Calculated properties

According to HSE06+D3, BeF4Ge in R3 has a calculated band gap of 6.70 eV.
According to HSE06 hybrid DFT, KPbCl5 in I4mm has a calculated band gap of 2.41 eV.
At the HSE06 hybrid DFT level, TaOF3 in I4/m shows a calculated band gap of 4.63 eV.
According to r2SCAN+rVV10, CsHgP in P63/mmc has a calculated band gap of 0.00 eV.
At the r2SCAN meta-GGA level, BBa2InSe5 in Pmc21 shows a calculated band gap of 1.94 eV.
At the HSE06 hybrid DFT level, Ba2Bi3K3Sr in Imm2 shows a calculated band gap of 1.23 eV.
At the r2SCAN meta-GGA level, AsLaOSe2 in P21/m shows a calculated band gap of 0.52 eV.
According to HSEsol, chalcopyrite CuInSe2 has a calculated band gap of 0.80 eV. In experiments on it, the band gap is 1.04 eV (chalcopyrite, single crystal, 300 K, spectroscopic ellipsometry).
According to G0W0 with spin-orbit coupling, NaCl-type CsF has a calculated band gap of 9.04 eV. Experimentally, it has a band gap of 9.9 eV (rocksalt).
According to HSE06 hybrid DFT, NiO2 in P63mc has a calculated band gap of 2.51 eV.
At the DFT (PBE) level, AlF4Tl in I4/mcm shows a calculated band gap of 4.25 eV.
At the r2SCAN+U level, Co2O5Rb3 in P1 shows a calculated band gap of 1.43 eV.
According to HSE06 hybrid DFT, Br2I3Nb in C2/m has a calculated band gap of 1.73 eV.
According to HSE06 hybrid DFT, AlMn2O6Rb in P-31m has a calculated band gap of 4.15 eV.
According to r2SCAN+rVV10, MnRh2S4 in Fd-3m has a calculated band gap of 0.88 eV.
At the HSE06 hybrid DFT level, FrRbI2 in R-3m shows a calculated band gap of 4.69 eV.
According to r2SCAN+rVV10, ScOBr·H2O in P21/m has a calculated band gap of 4.03 eV.
According to HSE06 hybrid DFT, Ruddlesden–Popper LaLiO4Ti has a calculated band gap of 4.03 eV.
According to DFT (PBE), H4NO4Re in I41/a has a calculated band gap of 4.28 eV.
According to DD-r2SCANH with spin-orbit coupling, BiO4Ta in Cmc21 has a calculated band gap of 4.03 eV. Experimentally, BiO4Ta (P-1) has a band gap of 3.06 eV (powder, UV-vis diffuse reflectance).
According to r2SCAN+rVV10, Au4Ba3F2Se4 in Fmmm has a calculated band gap of 1.23 eV.
According to DD-r2SCANH, NaBF4 in P-43m has a calculated band gap of 14.89 eV.
According to HSE06 hybrid DFT, Ag3CsK2P2 in R-3m has a calculated band gap of 1.72 eV.
According to HSE06 hybrid DFT, FLuO in P21/m has a calculated band gap of 6.30 eV.
At the DFT (PBE) level, Ag2F9 in P321 shows a calculated band gap of 0.00 eV.
According to r2SCAN meta-GGA, B2 NZr has a calculated band gap of 0.00 eV. Experiment gives NZr (NaCl type, Fm-3m) a band gap of 0 eV (a metal, no gap).
According to DFT (PBEsol), Cr2CuH2 in I4/mmm has a calculated band gap of 0.00 eV.
At the r2SCAN meta-GGA level, ReSc in P4/nmm (spin-restricted) shows a calculated band gap of 0.00 eV.
At the r2SCAN+rVV10 level, RbGeCl3 in Pc shows a calculated band gap of 2.75 eV. Experimentally, RbGeCl3 (P21/m) has an optical gap of 3.9 eV (powder, UV-visible absorption edge).
According to r2SCAN+rVV10, GeNF in Iba2 has a calculated band gap of 3.72 eV.
According to HSE06 hybrid DFT, KSe3W3 in P63/m has a calculated band gap of 0.00 eV.
According to HSE06 hybrid DFT, CaF5Li3 in Cmcm has a calculated band gap of 9.43 eV.